1. MnCoSeTe (#156): PET-OMat-S (machine-learned potential) volume 18.3 Å³/atom
2. NiCuAl3 (I4mm): PET-OMat-S (machine-learned potential) volume 13.5 Å³/atom
3. Si2CGe (P3m1), +1.6% uniaxial strain along [11-20]: PET-OMat-S (machine-learned potential) volume 15.4 Å³/atom
4. PbSnSTe (#160), biaxial ε∥ = +2.4%, (11-20) plane: PBE volume 30.8 Å³/atom
5. Cu2KSe2 (#139): BLYP (remark: doubtful: it relaxed to a cell whose proportions differ from the given one's by over 8%) volume 24.0 Å³/atom; vs expt.: Cu2KSe2 (Fmmm): volume = 21.91 Å³/atom (diffraction)
6. Si3Sb4 (P63/m), -3% uniaxial strain along [1-100]: PET-OMAD-S (machine-learned potential) volume 30.9 Å³/atom
7. HfZrO4 (#59), +2% strain applied along the [010] axis: PBEsol volume 11.1 Å³/atom
8. Li4SrCS (#187): SevenNet-l3i5 (machine-learned potential) volume 17.9 Å³/atom